r2SCAN run on sinoite (Si2N2O), under biaxial strain of -4.5% in the (010) plane finished: atomic volume = 11 Å³ per atom; vs expt.: unstrained Si2N2O (Cmc21): volume 11.76 Å³/atom (diffraction)
r2SCAN run on tetragonal Au2HgGeTe4 (No. 121), uniaxial strain ε = -0.5% along [100] finished: atomic volume = 32 Å³ per atom